Relaxed structures from a DFT study of Mn on As's site in As2Se3 (P21/c)

They can include metastable forms and reference structures, such as a clean host or a free molecule. Learned potentials proposed many of the starting structures, and made any amorphous part.

A periodic cell (23 As, 1 Mn and 36 Se atoms, charge +2), relaxed in DD-RSH-CAM:
60
Lattice="0 9.9959 0 0.1042 0 12.0943 12.9675 0 0.0064" pbc="T T T"
As 8.092 6.734 0.146
As 12.45 6.8 0.146
As 3.786 6.742 0.187
Se 4.436 8.796 1.196
Se 8.735 8.78 1.189
Se 12.956 8.854 1.275
Se 1.897 2.042 1.518
Se 6.183 1.959 1.479
Se 10.673 2.007 1.489
Se 10.914 5.913 1.812
Se 6.57 5.931 1.851
Se 2.201 5.982 1.86
As 10.344 8.009 2.803
As 5.984 8.023 2.865
As 1.66 8.09 2.855
As 4.768 3.007 3.17
As 9.184 2.965 3.175
As 0.509 3.059 3.239
Se 8.56 0.865 4.143
Se 4.155 0.937 4.218
Se 12.909 0.962 4.274
Se 4.569 7.018 4.567
Se 0.279 7.097 4.599
Se 8.99 7.05 4.598
Se 6.403 3.754 4.786
Se 2.104 3.879 4.842
Se 10.669 3.769 4.863
As 7.032 1.696 5.819
As 11.29 1.708 5.935
As 2.656 1.837 5.9
As 5.957 8.2 6.179
As 10.377 8.221 6.208
As 1.686 8.256 6.215
Se 2.283 6.207 7.296
Se 6.571 6.163 7.261
Se 11.05 6.19 7.259
Se 8.445 2.924 7.39
Se 4.101 2.946 7.517
Se 12.623 2.878 7.559
Se 8.763 9.011 7.842
Se 0.18 9.116 7.922
Se 4.468 9.081 7.879
As 8.181 6.934 8.887
As 3.886 6.995 8.902
As 12.602 7.006 8.918
As 7.285 1.844 9.186
As 2.687 2.055 9.29
Mn 11.35 2.288 9.509
Se 6.698 3.881 10.287
Se 2.175 4.128 10.338
Se 10.743 4.306 10.387
Se 9.312 1.183 10.484
Se 6.82 7.933 10.628
Se 11.168 7.98 10.635
Se 2.512 7.946 10.678
Se 4.301 1.163 10.825
Se 12.978 1.212 10.841
As 5.02 3.167 11.908
As 9.361 3.115 11.956
As 0.632 3.226 11.993

A periodic cell (23 As, 1 Mn and 36 Se atoms, charge +2, net moment 4 μB), relaxed in DD-RSH-CAM with forces of up to 0.17 eV/Å left:
60
Lattice="0 9.9959 0 0.1042 0 12.0943 12.9675 0 0.0064" pbc="T T T"
As 3.747 6.74 0.166
As 8.064 6.747 0.2
As 12.44 6.691 0.212
Se 4.385 8.793 1.202
Se 8.706 8.796 1.232
Se 12.945 8.816 1.184
Se 1.888 1.99 1.373
Se 6.314 2.029 1.465
Se 10.616 2.115 1.481
Se 6.522 5.933 1.877
Se 10.877 5.909 1.893
Se 2.187 5.98 1.86
As 1.613 8.1 2.823
As 5.952 8.038 2.866
As 10.303 8.024 2.855
As 0.58 2.993 3.163
As 4.938 3.012 3.219
As 9.215 3.014 3.257
Se 12.986 0.871 4.134
Se 4.377 0.907 4.217
Se 8.627 0.884 4.186
Se 8.938 7.039 4.629
Se 0.265 7.08 4.574
Se 4.554 7.058 4.598
Se 2.177 3.763 4.796
Se 10.791 3.712 4.927
Se 6.516 3.779 4.872
As 11.46 1.619 5.858
As 2.803 1.734 5.872
As 7.149 1.713 5.894
As 10.356 8.205 6.219
As 1.646 8.257 6.202
As 5.951 8.254 6.189
Se 2.293 6.199 7.226
Se 6.576 6.223 7.287
Se 10.986 6.153 7.253
Se 12.782 2.765 7.509
Se 4.184 2.929 7.489
Se 8.547 2.983 7.527
Se 0.139 9.046 7.944
Se 4.438 9.075 7.896
Se 8.797 9.069 7.885
As 12.589 6.898 8.884
As 3.853 6.971 8.885
As 8.183 6.987 8.909
Mn 10.866 2.17 9.14
As 2.819 1.948 9.244
As 7.131 2.016 9.256
Se 2.243 4.041 10.249
Se 6.536 4.076 10.287
Se 10.789 4.399 10.498
Se 12.837 1.331 10.637
Se 11.106 7.75 10.637
Se 2.469 7.932 10.648
Se 6.809 7.949 10.669
Se 8.926 1.327 10.774
Se 4.452 1.176 10.852
As 0.634 3.24 11.875
As 4.995 3.212 11.972
As 9.303 3.359 12.046

A periodic cell (23 As, 1 Mn and 36 Se atoms, charge +2, net moment 2 μB), relaxed in DD-RSH-CAM:
60
Lattice="0 9.9959 0 0.1042 0 12.0943 12.9675 0 0.0064" pbc="T T T"
As 3.759 6.778 0.172
As 8.049 6.765 0.187
As 12.52 6.649 0.278
Se 0.036 8.807 1.145
Se 4.4 8.833 1.184
Se 8.76 8.8 1.195
Se 1.903 2.017 1.41
Se 6.255 2.048 1.467
Se 10.614 2.134 1.482
Se 10.924 5.908 1.941
Se 2.239 5.997 1.901
Se 6.525 5.967 1.882
As 1.651 8.122 2.839
As 10.322 8.036 2.863
As 5.946 8.07 2.867
As 0.515 3.016 3.139
As 4.895 3.036 3.222
As 9.194 3.026 3.245
Se 12.933 0.873 4.068
Se 4.29 0.934 4.208
Se 8.599 0.894 4.171
Se 8.951 7.034 4.61
Se 0.292 7.088 4.575
Se 4.554 7.069 4.586
Se 2.073 3.779 4.82
Se 10.765 3.709 4.927
Se 6.481 3.771 4.886
As 11.418 1.584 5.803
As 2.715 1.734 5.856
As 7.14 1.704 5.898
As 1.682 8.242 6.211
As 5.945 8.243 6.204
As 10.367 8.175 6.219
Se 11.023 6.123 7.246
Se 2.326 6.181 7.229
Se 6.599 6.21 7.254
Se 12.808 2.707 7.405
Se 4.1 2.879 7.499
Se 8.541 2.965 7.528
Se 8.827 9.035 7.894
Se 4.446 9.059 7.925
Se 0.156 9.018 7.959
As 12.653 6.843 8.857
As 3.869 6.957 8.916
As 8.171 6.961 8.914
Mn 10.948 2.247 9.155
As 2.722 1.994 9.293
As 7.169 1.989 9.277
Se 2.149 4.099 10.256
Se 6.545 4.062 10.276
Se 10.836 4.449 10.501
Se 12.935 1.262 10.634
Se 2.463 7.939 10.641
Se 6.81 7.974 10.646
Se 11.132 7.582 10.653
Se 9.012 1.37 10.766
Se 4.33 1.205 10.889
As 0.611 3.203 11.902
As 4.978 3.243 11.953
As 9.334 3.42 12.043

A periodic cell (23 As, 1 Mn and 36 Se atoms, charge +4), relaxed in DD-RSH-CAM:
60
Lattice="0 9.9959 0 0.1042 0 12.0943 12.9675 0 0.0064" pbc="T T T"
As 4.011 6.822 0.234
As 8.293 6.71 0.301
As 12.721 6.747 0.287
Se 10.677 1.879 0.877
Se 0.371 8.88 1.133
Se 4.688 8.886 1.222
Se 1.649 2.372 1.304
Se 8.972 8.772 1.271
Se 6.064 2.253 1.406
Se 6.707 5.953 1.974
Se 11.214 5.975 2.004
Se 2.488 6.075 1.951
As 1.937 8.233 2.822
As 6.187 8.088 2.927
As 10.624 8.11 2.892
As 0.288 3.166 3.153
As 4.821 3.259 3.184
As 8.72 3.088 3.56
Se 12.91 0.914 3.928
Se 8.177 0.807 4.068
Se 4.197 1.164 4.104
Se 0.554 7.214 4.582
Se 4.773 7.147 4.692
Se 9.258 7.139 4.673
Se 6.704 3.81 4.827
Se 1.869 3.929 4.823
Se 10.521 3.46 5.15
As 11.068 1.132 5.414
As 2.627 1.902 5.801
As 6.829 1.584 5.912
As 2.028 8.309 6.096
As 10.704 8.181 6.271
As 6.164 8.354 6.283
Se 2.402 6.33 7.289
Se 7.07 6.371 7.265
Se 4.032 3.04 7.444
Se 11.294 6.178 7.38
Se 12.207 1.429 7.625
Se 8.347 2.658 7.595
Se 4.675 9.083 8.019
Se 9.155 9.212 7.968
Se 0.44 9.335 8.047
As 4.071 6.958 8.943
As 8.547 7.073 9.038
As 2.696 1.93 9.147
As 12.678 7.138 9.058
Mn 10.166 1.386 9.191
As 6.659 1.922 9.234
Se 10.427 3.693 9.746
Se 1.775 3.966 9.995
Se 6.34 4.105 10.138
Se 2.716 7.937 10.68
Se 7.051 7.905 10.735
Se 11.239 7.837 10.807
Se 8.329 1.129 10.874
Se 4.164 1.3 10.935
Se 12.068 1.146 11.169
As 0.253 3.312 11.726
As 9.162 3.255 11.699
As 4.775 3.427 11.855

A periodic cell (23 As, 1 Mn and 36 Se atoms, charge +4, net moment 4 μB), relaxed in DD-RSH-CAM:
60
Lattice="0 9.9959 0 0.1042 0 12.0943 12.9675 0 0.0064" pbc="T T T"
As 0.627 3.648 0.035
As 12.479 6.967 0.044
As 3.918 6.868 0.088
As 8.188 6.781 0.184
Se 10.771 2.093 1.081
Se 0.151 8.993 1.087
Se 4.593 8.872 1.188
Se 8.803 8.819 1.256
Se 6.123 2.199 1.491
Se 2.022 2.371 1.555
Se 2.316 6.075 1.72
Se 6.628 5.921 1.844
Se 11.076 5.997 1.752
As 1.78 8.2 2.664
As 10.447 8.031 2.824
As 6.059 8.01 2.871
As 4.864 3.226 3.244
As 0.528 3.186 3.3
As 8.832 2.926 3.579
Se 0.152 0.911 3.975
Se 8.219 0.7 4.227
Se 4.272 1.139 4.221
Se 0.492 7.108 4.438
Se 9.114 6.901 4.529
Se 4.629 6.999 4.594
Se 6.823 3.769 4.799
Se 1.995 3.927 5.042
Se 10.633 3.376 5.147
As 11.218 1.062 5.413
As 2.051 8.199 5.867
As 6.881 1.625 6.012
As 2.731 1.871 5.954
As 10.489 8.015 6.14
As 6.075 8.205 6.151
Se 6.752 6.191 7.24
Se 11.167 6.087 7.328
Se 2.268 6.359 7.308
Se 12.368 1.261 7.639
Se 8.381 2.698 7.649
Se 4.109 3.036 7.597
Se 8.892 8.983 7.762
Se 4.61 9.13 7.832
Se 0.545 9.174 7.856
As 8.305 6.936 8.931
As 3.995 7.075 8.883
As 12.529 7.131 8.978
Mn 10.136 1.121 9.123
As 6.747 1.943 9.344
As 2.748 2.004 9.318
Se 10.749 3.699 10.024
Se 2.027 4.131 10.19
Se 6.434 4.143 10.217
Se 6.929 7.967 10.63
Se 2.674 8.116 10.601
Se 11.079 8.187 10.571
Se 8.329 1.175 11.054
Se 4.243 1.338 11.051
Se 12.368 1.714 11.413
As 9.221 3.317 11.82
As 4.893 3.46 11.96

A periodic cell (24 As and 36 Se atoms), relaxed in HSE06:
60
Lattice="0 9.9959 0 0.1042 0 12.0943 12.9675 0 0.0064" pbc="T T T"
As 3.8 6.769 0.15
As 8.125 6.742 0.157
As 12.46 6.761 0.157
Se 0.127 8.811 1.181
Se 4.461 8.809 1.182
Se 8.779 8.784 1.189
Se 6.228 2.04 1.485
Se 10.568 2.04 1.492
Se 1.903 2.071 1.484
Se 6.592 5.94 1.855
Se 10.943 5.936 1.861
Se 2.282 5.966 1.86
As 1.696 8.07 2.85
As 6.017 8.043 2.853
As 10.346 8.034 2.856
As 4.847 3.044 3.211
As 9.168 3.035 3.21
As 0.517 3.065 3.209
Se 4.243 0.948 4.208
Se 8.585 0.933 4.208
Se 12.906 0.961 4.207
Se 4.628 7.045 4.575
Se 8.968 7.031 4.583
Se 0.324 7.065 4.579
Se 2.082 3.818 4.874
Se 6.413 3.787 4.879
Se 10.718 3.799 4.886
As 7.066 1.745 5.914
As 2.733 1.777 5.914
As 11.388 1.759 5.916
As 1.71 8.245 6.2
As 6.022 8.222 6.195
As 10.354 8.219 6.2
Se 2.363 6.2 7.229
Se 6.669 6.179 7.232
Se 11.025 6.181 7.233
Se 8.454 2.927 7.535
Se 12.77 2.948 7.534
Se 4.126 2.959 7.531
Se 8.831 9.03 7.901
Se 0.189 9.054 7.905
Se 4.517 9.054 7.903
As 8.239 6.93 8.895
As 12.578 6.95 8.906
As 3.918 6.957 8.902
As 7.077 1.928 9.266
As 11.394 1.944 9.262
As 2.738 1.966 9.256
Se 2.152 4.066 10.249
Se 6.495 4.033 10.254
Se 10.799 4.045 10.25
Se 6.86 7.933 10.622
Se 11.182 7.947 10.626
Se 2.529 7.962 10.62
Se 4.292 1.198 10.928
Se 8.646 1.179 10.932
Se 12.964 1.204 10.931
As 4.962 3.238 11.956
As 9.29 3.221 11.96
As 0.626 3.256 11.954
